Computed values

Ca3Ag2F8 (#10) | PET-MAD-S 1.6 (machine-learned potential) | atomic volume: 18.1 Å^3/atom
Pd3Cd (Pm-3m) | DFT (PBEsol) | atomic volume: 15.5 Å^3/atom
Cd2Hg2ZnSe5 (I-4m2) | Stillinger-Weber (force field) | atomic volume: 26.8 Å^3/atom
ZrICl (Cm) | vdW-DF3-opt1 | atomic volume: 27.8 Å^3/atom
Al5AsTe4 (Immm) | HSE06 hybrid DFT | atomic volume: 23.1 Å^3/atom
delta-Al3Ni2 | PET-OMat-S (machine-learned potential) | atomic volume: 13.8 Å^3/atom
ScIn2CrO6 (#146) | r2SCAN meta-GGA | atomic volume: 11.6 Å^3/atom
low cristobalite (SiO2) | DFT (PBEsol) | atomic volume: 14.9 Å^3/atom; vs measured: volume = 14.35 Å³/atom (diffraction)